Computed values

Calculations on PdLi8 (I4/mmm, tetragonal) with MACE-MPA-0 (machine-learned potential) yield a shear modulus (Hill average) of 9.20 GPa, a Young's modulus (Hill average) of 24.36 GPa, an elastic constant C11 of 40.22 GPa, an elastic constant C12 of 8.68 GPa, an elastic constant C13 of 19.90 GPa and an elastic constant C33 of 31.14 GPa. Calculations on Nb6FeSb2 (P-62m, hexagonal) (lattice parameters set to Zr6FeSb2 values) with MACE-MPA-0 (machine-learned potential) yield a shear modulus (Hill average) of 19.77 GPa, a Young's modulus (Hill average) of 53.67 GPa, an elastic constant C11 of 84.52 GPa, an elastic constant C12 of 68.66 GPa, an elastic constant C13 of 42.77 GPa and an elastic constant C33 of 90.08 GPa. With DFT (PBEsol), we obtain for Mn4SiC2As (P-6m2) (remark: not the ground state) a shear modulus (Hill average) of 82.98 GPa, a Young's modulus (Hill average) of 217.7 GPa, an elastic constant C11 of 280.8 GPa, an elastic constant C12 of 120.5 GPa, an elastic constant C13 of 161.2 GPa and an elastic constant C33 of 297.6 GPa. With Stillinger-Weber (force field), we obtain for CdHgZn2Se4 (Pm, monoclinic) a shear modulus (Hill average) of 26.58 GPa, a Young's modulus (Hill average) of 69.44 GPa, a Poisson's ratio (Hill average) of 0.306, a longitudinal speed of sound in a polycrystal of 3.902 km/s, a transverse speed of sound in a polycrystal of 2.061 km/s and an elastic Debye temperature of 234.0 K. With PBEsol+D3(BJ), we obtain for MgCdS2 (P-4m2, tetragonal) a shear modulus (Hill average) of 16.29 GPa, a Young's modulus (Hill average) of 44.96 GPa, an elastic constant C11 of 90.79 GPa, an elastic constant C12 of 42.64 GPa and an elastic constant C13 of 56.39 GPa. With PET-OMat-S (machine-learned potential), we obtain for SrPd2O6 (P-31m, trigonal) a shear modulus (Hill average) of 32.48 GPa, a Young's modulus (Hill average) of 86.64 GPa, an elastic constant C11 of 156.9 GPa, an elastic constant C12 of 89.44 GPa, an elastic constant C13 of 59.65 GPa and an elastic constant C33 of 94.28 GPa. With DFT-LDA, we obtain for PbGeBr4 (P2/m, monoclinic) a shear modulus (Hill average) of 10.75 GPa, a Young's modulus (Hill average) of 27.74 GPa and a Poisson's ratio (Hill average) of 0.291. With EAM (force field), we obtain for Fe5PtNi6 (Immm, orthorhombic) a shear modulus (Hill average) of 54.69 GPa, a Young's modulus (Hill average) of 147.1 GPa, a Poisson's ratio (Hill average) of 0.345, a longitudinal speed of sound in a polycrystal of 4.774 km/s, a transverse speed of sound in a polycrystal of 2.324 km/s and an elastic Debye temperature of 346.5 K. Calculations on Ti2Pb3 (Fdd2, orthorhombic) with PET-OMat-S (machine-learned potential) yield a shear modulus (Hill average) of 20.77 GPa, a Young's modulus (Hill average) of 56.20 GPa, a Poisson's ratio (Hill average) of 0.353, a longitudinal speed of sound in a polycrystal of 3.041 km/s, a transverse speed of sound in a polycrystal of 1.450 km/s and an elastic Debye temperature of 168.1 K. With DFT (PBEsol), we obtain for rutile SnO2 (P42/mnm) a shear modulus (Hill average) of 87.76 GPa, a Young's modulus (Hill average) of 228.2 GPa, an energy relative to the Pbca structure of -57.33 meV/atom, a Poisson's ratio (Hill average) of 0.300, a longitudinal speed of sound in a polycrystal of 6.710 km/s and a transverse speed of sound in a polycrystal of 3.585 km/s. In the lab, SnO2 (P42/mnm) shows a shear modulus of 98 GPa (polycrystal, ultrasonic), a Young's modulus of 233 GPa, a Poisson's ratio of 0.29 (single crystal, Voigt-Reuss-Hill average of ultrasonic elastic constants), a longitudinal speed of sound of 6.95 km/s (cassiterite, mean value for mineral) and a transverse speed of sound of 3.81 km/s. Calculations on Zn2Hg2SeTe3 (P3m1) with MACE-MPA-0 (machine-learned potential) yield a shear modulus (Hill average) of 16.33 GPa, a Young's modulus (Hill average) of 43.25 GPa, an elastic constant C11 of 63.91 GPa, an elastic constant C12 of 33.65 GPa, an elastic constant C13 of 24.83 GPa and an elastic constant C33 of 73.87 GPa. With MACE-MPA-0 (machine-learned potential), we obtain for Sc6RuS2 (P-62m, hexagonal) a shear modulus (Hill average) of 27.91 GPa, a Young's modulus (Hill average) of 75.14 GPa, an elastic constant C11 of 108.3 GPa, an elastic constant C12 of 81.74 GPa, an elastic constant C13 of 64.50 GPa and an elastic constant C33 of 98.95 GPa. With DFT (PBEsol), we obtain for In3AlSb2As2 (P3m1, trigonal) a shear modulus (Hill average) of 23.45 GPa, a Young's modulus (Hill average) of 61.00 GPa, an elastic constant C11 of 83.73 GPa, an elastic constant C12 of 38.49 GPa, an elastic constant C13 of 27.92 GPa and an elastic constant C33 of 102.3 GPa. Calculations on ScHfBi (I4/mmm) with PET-OMAD-S (machine-learned potential) yield a shear modulus (Hill average) of 34.96 GPa, a Young's modulus (Hill average) of 91.60 GPa, an elastic constant C11 of 113.4 GPa, an elastic constant C12 of 73.12 GPa, an elastic constant C13 of 50.41 GPa and an elastic constant C33 of 150.1 GPa. With PET-OMat-S (machine-learned potential), we obtain for Sc4ZrFe5 (P4/mmm, tetragonal) (at p = 6 GPa) a shear modulus (Hill average) of 50.30 GPa, a Young's modulus (Hill average) of 136.4 GPa, an elastic constant C11 of 241.1 GPa, an elastic constant C12 of 113.8 GPa, an elastic constant C13 of 116.1 GPa and an elastic constant C33 of 242.4 GPa. Calculations on Cd3ZnS2Te2 (P3m1, trigonal) with DFT (PBEsol) yield a shear modulus (Hill average) of 16.64 GPa, a Young's modulus (Hill average) of 45.14 GPa, an elastic constant C11 of 75.65 GPa, an elastic constant C12 of 42.30 GPa, an elastic constant C13 of 35.90 GPa and an elastic constant C33 of 91.74 GPa. Calculations on B4P3As (R3m, rhombohedral) with PET-OMat-S+D3(BJ) (machine-learned potential) yield a shear modulus (Hill average) of 143.9 GPa, a Young's modulus (Hill average) of 327.8 GPa, an elastic constant C11 of 355.2 GPa, an elastic constant C12 of 57.00 GPa, an elastic constant C13 of 40.01 GPa and an elastic constant C33 of 377.2 GPa. Calculations on Hf3ZrC3N (Amm2, orthorhombic) with PET-MAD-S 1.6 (machine-learned potential) yield a shear modulus (Hill average) of 168.7 GPa, a Young's modulus (Hill average) of 402.4 GPa, a Poisson's ratio (Hill average) of 0.193, a longitudinal speed of sound in a polycrystal of 6.264 km/s, a transverse speed of sound in a polycrystal of 3.863 km/s and an elastic Debye temperature of 547.7 K. With MACE-MPA-0 (machine-learned potential), we obtain for Mg3Hg3Se5Te (P3m1) (on the lattice of Cd3Hg3Se5Te) a shear modulus (Hill average) of 15.12 GPa, a Young's modulus (Hill average) of 39.11 GPa, an elastic constant C11 of 57.18 GPa, an elastic constant C12 of 22.16 GPa, an elastic constant C13 of 16.95 GPa and an elastic constant C33 of 57.04 GPa. Calculations on LaNiNb2O7Br (P4/mmm, tetragonal) with PET-OMat-S (machine-learned potential) yield a shear modulus (Hill average) of 56.37 GPa, a Young's modulus (Hill average) of 148.7 GPa, an elastic constant C11 of 241.3 GPa, an elastic constant C12 of 38.23 GPa, an elastic constant C13 of 108.2 GPa and an elastic constant C33 of 268.2 GPa. With PET-OMAD-S (machine-learned potential), we obtain for ScZrP2 (P4/mmm, tetragonal) a shear modulus (Hill average) of 67.45 GPa, a Young's modulus (Hill average) of 170.7 GPa, an elastic constant C11 of 203.2 GPa, an elastic constant C12 of 127.1 GPa, an elastic constant C13 of 31.39 GPa and an elastic constant C33 of 307.2 GPa. With MACE-MPA-0 (machine-learned potential), we obtain for MgNi2Ga (P42/mmc, tetragonal) a shear modulus (Hill average) of 41.48 GPa, a Young's modulus (Hill average) of 111.1 GPa, a highest zone-centre vibration of the computed cell of 323.3 cm⁻¹, an energy relative to the Fm-3m order of 20.11 meV/atom and a Poisson's ratio (Hill average) of 0.339. With MACE-MPA-0 (machine-learned potential), we obtain for TiPtRu2Si4 (Pm, monoclinic) a shear modulus (Hill average) of 71.40 GPa, a Young's modulus (Hill average) of 186.5 GPa, a Poisson's ratio (Hill average) of 0.306, a longitudinal speed of sound in a polycrystal of 5.654 km/s, a transverse speed of sound in a polycrystal of 2.989 km/s and an elastic Debye temperature of 408.2 K. With DFT (PBEsol), we obtain for InGa2AlSb4 (P-42m) (remark: doubtful: differences from other cells or methods may come from unequal k-meshes, smearings or other settings) a shear modulus (Hill average) of 25.82 GPa, a Young's modulus (Hill average) of 65.82 GPa, an elastic constant C11 of 72.61 GPa, an elastic constant C12 of 36.04 GPa, an elastic constant C13 of 36.58 GPa and an elastic constant C33 of 74.53 GPa.